DFT results

We ran HSE06 hybrid DFT on NbMoAl₆ [P4/mmm] (uniaxial strain ∥ [001]: -4.5%) and found that its average DOS within approximately ±0.2 eV of the Fermi level is 0.301 states/eV per atom, its E_strain is 27.86 meV per atom and its stress along the uniaxial loading direction (positive for tension) is -12.70 GPa.
Measurements on Bi3O4Br (Pnna) find a volume of 19.23 Å³/atom (diffraction). We ran HSE06 hybrid DFT on Bi₃O₄Br [P4/mmm] and found that its volume is 18 Å³ per atom.